SiO2 (P2_12_12_1), tellurium substitutional on silicon (site 1 of 2), 1 in 8 by evGW0@r2SCAN -> theoretical max. energy gap near EF 6.978 eV, theoretical E_LUMO − E_HOMO 6.978 eV [expt.: undoped SiO2 (phase not stated): band gap 9.0 eV (300 K)]
ScSbSeTe2 (P1) by HSE06+D3(BJ) -> theoretical max. energy gap near EF 0.923 eV, theoretical E_LUMO − E_HOMO 0.923 eV
TiNa4O4 (P-1), neutral oxygen vacancy defect (site 2 of 4), 36-atom cell by HSE -> theoretical max. energy gap near EF 2.900 eV, theoretical E_LUMO − E_HOMO 2.174 eV
stannite SnCdCu2Se4, aluminum substitutional on tin, 1 in 4 by HSE (remark: doubtful) -> theoretical max. energy gap near EF 0.794 eV [expt.: undoped SnCdCu2Se4 (tetragonal, I-42m): band gap 0.89 eV]
NbBr2I2 (Immm) by HSE06+D3 -> theoretical max. energy gap near EF 1.794 eV, theoretical E_LUMO − E_HOMO 1.794 eV
Al2Ga3InP6 (C2), neutral phosphorus self-interstitial, 36-atom cell by r2SCAN+D3(BJ)-ATM -> theoretical max. energy gap near EF 0.524 eV, theoretical E_LUMO − E_HOMO 0.305 eV
GeSb4S7 (P-3m1), silver substitutional on germanium, 1 in 4 by HSE -> theoretical max. energy gap near EF 0.724 eV, theoretical E_LUMO − E_HOMO 0.000 eV
Ga4Al2N5P (R3), neutral N vacancy (site 1 of 3), 24-atom cell by GW (G₀W₀@r2SCAN) (remark: doubtful) -> theoretical max. energy gap near EF 1.161 eV
rhombohedral AlLaO3 (R-3c), scandium substitutional on lanthanum, 1 in 8 by revPBE0+SOC -> theoretical max. energy gap near EF 6.400 eV, theoretical E_LUMO − E_HOMO 6.400 eV [expt.: undoped AlLaO3 (R-3c): band gap 5.6 eV (single crystal, optical measurement)]
ZnMg3O4 (C2/c) by HSE -> theoretical max. energy gap near EF 5.176 eV, theoretical E_LUMO − E_HOMO 5.176 eV
beta-GaSe (P6_3/mmc), niobium substitutional on gallium, 1 in 16 by GW (G₀W₀@r2SCAN) -> theoretical max. energy gap near EF 1.067 eV, theoretical E_LUMO − E_HOMO 1.067 eV [expt.: undoped GaSe (P63/mmc): band gap 1.94 eV (photoconductivity onset)]
Hg3AsS4Cl (P6_3mc) by HSE -> theoretical max. energy gap near EF 2.523 eV, theoretical E_LUMO − E_HOMO 2.523 eV [expt.: optical gap 2.41 eV (taken as an indirect gap, at room temperature, from a Tauc plot of absorption, on a single crystal)]
PdCl2, 2D sheet by HISS -> theoretical max. energy gap near EF 3.445 eV, theoretical E_LUMO − E_HOMO 3.445 eV
MgCdZnSe3 (P63mc) by DD-RSH-CAM -> theoretical max. energy gap near EF 2.698 eV, theoretical E_LUMO − E_HOMO 2.698 eV
orthorhombic CaGeO3 perovskite, potassium substitutional on calcium, 25% K by HSE -> theoretical max. energy gap near EF 2.419 eV, theoretical E_LUMO − E_HOMO 0.000 eV, maximum atom-resolved spin moment 0.156 μ_B
In2Ba3P4 (C2/c), gallium substitutional on indium, 1 in 8 by HISS+SOC -> theoretical max. energy gap near EF 2.042 eV, theoretical E_LUMO − E_HOMO 2.042 eV